{"compound": "Au3In5Sn3Sb", "space_group": "Amm2", "system": "+0.75% (001) biaxial strain", "method": "DFT (PBEsol)", "DOS near E_F (about ±0.4 eV) [states/eV per atom]": 0.431, "strain energy E_s [meV atom⁻¹]": 0.551, "mean biaxial stress (tension positive) [GPa]": 0.489}
{"compound": "Si4Ge2CSn", "space_group": "P3m1", "system": "ordered P3m1 structure with 8% unlike-atom pairs", "method": "PET-MAD-S 1.6 (machine-learned potential)", "energy difference ΔE with respect to the P3m1 arrangement having 31% dissimilar-atom pairs [meV atom⁻¹]": -49.35}
{"compound": "In2GaAlO6", "space_group": "P-6m2", "method": "HSE06@PBE", "calculated minimum direct energy gap [eV]": 3.764}
{"compound": "zinc(II) selenide", "system": "+1% (111) biaxial strain", "method": "DFT (PBE)", "cell volume per atom [Å³ per atom]": 23.9, "observed": "unstrained ZnSe (F-43m): volume 22.76 Å³/atom (diffraction)"}